First-principles data

| formula | space group | case | theory | remark | volume [Å³ per atom] | experimental value |
|---|---|---|---|---|---|---|
| MoSSe | #164 | - | GFN1-xTB (tight binding) | doubtful: it relaxed to a cell whose proportions differ from the given one's by over 8% | 19 | - |
| Al$_2$Co$_3$Pt$_3$ | #69 | spins ferromagnetic | DFT (PBEsol) | - | 13 | - |
| AlN (aluminium nitride) | - | +2.4% uniaxial strain along [11-20] | DFT (PBEsol) | - | 11 | unstrained AlN (P63mc): volume = 10.43 Å³/atom (diffraction) |
| SSe$_4$Zn$_5$ | #160 | +1% biaxial strain in the (0001) plane | Stillinger-Weber (force field) | - | 22 | - |
| Mo$_7$W | #10 | - | DFT (PBEsol) | - | 15 | - |
| hexagonal Li3P | P63/mmc | +1% biaxial strain in the (11-20) plane | MACE-MPA-0+D3(BJ) (machine-learned potential) | - | 14 | unstrained Li3P (P63/mmc): volume = 14.63 Å³/atom (167 K, diffraction) |
| zinc-blende GeSi | #216 | - | r2SCAN meta-GGA | - | 21 | - |
| CuPt-ordered GaInSb$_2$ | - | - | r2SCAN meta-GGA | - | 32 | - |
| In2GaAl2P5 | R3m | - | PET-MAD-S 1.6+D3(BJ) (machine-learned potential) | - | 22 | - |
| Co$_3$F$_8$Li$_4$O | #8 | +1% biaxial strain in the (100) plane | r2SCAN meta-GGA | - | 9 | - |
| baddeleyite-type hafnium(IV) oxide | - | - | SevenNet-l3i5 (machine-learned potential) | - | 12 | volume = 11.53 Å³/atom (diffraction) |
| Ga$_6$In$_2$S$_3$Se$_5$ | #156 | at 1 GPa | PBE+D3(BJ) | - | 24 | - |
| HfSe$_4$Zr | #11 | - | CHGNet 0.3.0+D3(BJ) (machine-learned potential) | doubtful: it relaxed to a cell whose proportions differ from the given one's by over 8% | 23 | - |
| BaSrTi2O6 | P4/mmm | -1.2% uniaxial strain along [100] | RPBE | - | 13 | - |
| Zn4S3Se | P3m1 | +1% biaxial strain in the (0001) plane | AM05 | - | 21 | - |
| CrReS$_6$ | #83 | - | r2SCAN meta-GGA | - | 19 | - |
| Ga$_6$KNa$_3$ | #107 | - | PET-MAD-S 1.6 (machine-learned potential) | - | 24 | - |
| H$_2$Na$_5$P$_6$Sb$_5$ | #8 | - | DFT (PBE) | - | 24 | - |
| CS$_2$Zr$_2$ | #139 | - | PBE+D3(BJ) | - | 20 | - |
| Al$_3$C$_3$La | #194 | at 3 GPa | DFT (PBEsol) | - | 13 | - |
| HfN$_2$Zr | #187 | - | PET-MAD-S 1.6 (machine-learned potential) | - | 12 | - |
| BiFe$_2$LaO$_6$ | #146 | +0.8% biaxial strain in the (0001) plane | r2SCAN meta-GGA | - | 13 | - |
| PtCo5Pd2 | P3m1 | - | MACE-MPA-0 (machine-learned potential) | - | 13 | - |
| CuIn | #166 | at 5 GPa | DFT (PBE) | - | 17 | - |
| Zn6P3As | R-3m | - | PET-OMat-S (machine-learned potential) | - | 19 | - |
| Ga$_2$SeTe$_3$Tl$_2$ | #65 | - | DFT (PBEsol) | - | 29 | - |
| FeRu | #123 | +0.5% uniaxial strain along [100] | DFT (PBE) | doubtful | 12 | - |
| Ba2TiTaO6 | P4/mmm | -2% biaxial strain in the (001) plane | SevenNet-l3i5 (machine-learned potential) | - | 13 | - |
| w-BN | P63mc | - | PET-OMat-S+D3(BJ) (machine-learned potential) | - | 6 | BN (F-43m): volume = 5.91 Å³/atom (diffraction) |
| InO$_3$Sc | #194 | - | MACE-MPA-0 (machine-learned potential) | - | 13 | - |
| Ga$_5$InN$_6$ | #156 | - | r2SCAN meta-GGA | - | 12 | - |
| 3C-carborundum | - | +2% uniaxial strain along [110] | DFT (PBEsol) | - | 10 | unstrained SiC (F-43m): volume = 10.35 Å³/atom (diffraction) |